Simulation summary

DFT (PBEsol) predicts that Ba2SSe (space group R-3m) has a volume of 33.4 Å³/atom.
DFT-LDA predicts that Ti3Sn (space group Pm-3m) has a volume of 16.9 Å³/atom.
r2SCAN meta-GGA gives Au2Cu3 (space group I4/mmm) a volume of 13.9 Å³/atom.
r2SCAN meta-GGA gives In3Ga2P3As2 (space group Imm2) ((001) in-plane biaxial strain of +1%) a volume of 24.7 Å³/atom.
DFT (PBEsol) gives Ti2Ge (space group P4/nmm) a volume of 15.8 Å³/atom.
r2SCAN meta-GGA predicts that MgCdZn5Se7 (space group R3m) has a volume of 24.0 Å³/atom.
PET-MAD-S 1.6 (machine-learned potential) predicts that LiCaBN2 (space group I-4m2) has a volume of 16.2 Å³/atom.
r²SCAN+rVV10 gives In2Ga2Se3Te (space group Cm) a volume of 28.4 Å³/atom.
HSE06 hybrid DFT gives NiAuIn2 (space group P-3m1) a volume of 19.8 Å³/atom.
vdW-DF-cx predicts that AgCuSc2Se4 (space group I-42m) has a volume of 25.3 Å³/atom.
vdW-DF2 gives calcium oxide (space group P63/mmc) a volume of 17.4 Å³/atom. In the lab, CaO (Fm-3m) shows a volume of 13.95 Å³/atom (298 K, diffraction).
MS1 predicts that K2SrSnTe4 (space group I-42m) has a volume of 38.4 Å³/atom.
SOGGA gives CuIrSiS4 (space group Imma) a volume of 16.1 Å³/atom.
MACE-MPA-0 (machine-learned potential) gives ZrRhNiIn (space group F-43m) a volume of 16.8 Å³/atom.
r2SCAN meta-GGA predicts that Zn2NiCu (space group P4/mmm) has a volume of 12.0 Å³/atom.
DFT (PBEsol) predicts that Ga2BP3 (space group P3m1) has a volume of 17.1 Å³/atom.